DFT results

## tetragonal lithium orthotantalate (I-42m), fixed Li3VO4 cell
DFT-r2SCAN results
remark: without LO-TO splitting
highest phonon wavenumber at q = 0 (without LO–TO splitting): 856 1/cm

## NaIrS2 (P-3m1)
DFT-r2SCAN results
formation energy from the elements: -0.88 eV per atom

## rhombohedral lithium hydride (R3m), biaxial ε_∥ = -1.5%, (0001) plane
DFT-PBEsol results
remark: without LO-TO splitting
highest phonon wavenumber at q = 0 (without LO–TO splitting): 1140 1/cm
measured: unstrained LiH (Fm-3m): highest zone-centre phonon 590.4 cm⁻¹ (zone-centre TO phonon)

## hexagonal CaBi (P63/mmc), biaxial ε_∥ = +1.6%, (0001) plane
DFT-PBEsol results
calculated E_gap: 0.00 eV

## orthorhombic bismuth niobate (Pbcn), fixed BiVO4 cell
RS-DDH+SOC results
calculated E_gap: 3.36 eV
measured: unstrained BiNbO4 (phase not stated): band gap 3.5 eV

## cubic TaCu2In (Fm-3m), fixed TaOs2In cell
DFT-PBEsol results
density of states within about 0.2 eV of the Fermi energy: 0.519 states/eV per atom
mean magnitude of the group velocity on the Fermi surface: 3.469 10⁵ m/s

## Mg2Ga3AlO8 (R3m), -2.25% biaxial strain in the (0001) plane
PET-OMAD-S (machine-learned potential) results
volume per atom: 9.8 Å³/atom

## trigonal RbLiTeBr6 (P312), fixed RbLiTeCl6 cell
DFT-r2SCAN results
lowest q = 0 optical phonon frequency ν_opt (minus sign if imaginary): 30.64 1/cm
⟨ε_∞⟩: 3.944
long-wavelength index of refraction (isotropic average): 1.986
extraordinary minus ordinary refractive index: -0.205

## BeMg3STe3 (R3m)
DFT-PBEsol results
C13: 28.71 GPa
C33: 75.30 GPa
C44: 15.32 GPa
Poisson's ratio (Voigt–Reuss–Hill average): 0.335
longitudinal wave velocity of the polycrystalline aggregate: 4.260 km s⁻¹
speed of sound (shear waves, polycrystal): 2.123 km s⁻¹

## orthorhombic TiCr3 (Immm)
DFT-PBEsol results
density of states within about 0.2 eV of the Fermi energy: 0.843 states/eV per atom
mean magnitude of the group velocity on the Fermi surface: 3.505 10⁵ m/s

## triclinic ordered Si0.75Ge0.25SSe (P1)
PET-OMAD-S+D3(BJ) (machine-learned potential) results
volume per atom: 22.8 Å³/atom

## tetragonal ordered Mg0.25Cd0.25Hg0.5Se (I-42m)
DFT-HSE06 results
calculated lowest direct band-gap energy E_dir: 1.086 eV

## Zn6S3Se2Te (P3m1), -0.75% biaxial strain in the (0001) plane
DFT-r2SCAN results
volume per atom: 21.8 Å³/atom

## Ta2AgF12 (P-1)
rVV10 results
remark: without LO-TO splitting
highest phonon wavenumber at q = 0 (without LO–TO splitting): 693 1/cm

## orthorhombic RbAuS (Cmcm)
MACE-MPA-0 (machine-learned potential) results
remark: doubtful: it relaxed to a cell whose proportions differ from the given one's by over 8%; without LO-TO splitting
highest phonon wavenumber at q = 0 (without LO–TO splitting): 340 1/cm

## triclinic Au2SbAsS4 (P1), biaxial ε_∥ = -1%, (010) plane
DFT-r2SCAN results
energy relative to the unstrained structure: 0.463 meV atom⁻¹
average in-plane stress (tensile positive): -0.290 GPa

## rutile vanadium dioxide
N12 results
remark: without LO-TO splitting
highest phonon wavenumber at q = 0 (without LO–TO splitting): 694 1/cm
measured: VO2 (low-temperature phase, P21/c): highest zone-centre phonon 710 cm⁻¹ (infrared-active, E perpendicular to a_m, infrared spectroscopy)

## hexagonal Ti2Al (P63/mmc)
DFT-r2SCAN results
volume per atom: 16.5 Å³/atom

## NiB (Cmcm)
DFT-PBEsol results
bulk modulus B: 283 GPa

## tetragonal lithium oxide (P42/mnm)
PBE0 results
calculated E_gap: 5.93 eV
measured: Li2O (Fm-3m): optical gap 6.6 eV (optical absorption)

## monoclinic ordered Sn0.5Si0.5SSe (C2)
SCAN+rVV10 results
m_e*: 0.68 m_0

## Ca8N2Bi2TeSe (Amm2)
DFT-PBEsol results
speed of sound (shear waves, polycrystal): 2.614 km s⁻¹
Debye temperature derived from elastic moduli: 294.2 K

## Sc3AgZn3Si2 (P-62m)
r2SCAN+SOC results
formation energy from the elements: -0.61 eV per atom

## rhombohedral CsRbS (R-3m)
DFT-PBEsol results
VRH shear modulus G: 7.16 GPa
modulus of elasticity (Hill average): 18.76 GPa
C11: 25.21 GPa
C12: 11.42 GPa
C13: 12.63 GPa